LaAlH6 (R-3m): theory against experiment

Lattice constant a: measured: 6.527 Å (powder, diffraction refinement) | calculated: DFT-PBEsol 6.427 Å
Lattice constant c: measured: 6.321 Å (powder, diffraction refinement); 6.327 Å (synchrotron powder XRD) | calculated: DFT-PBEsol 6.248 Å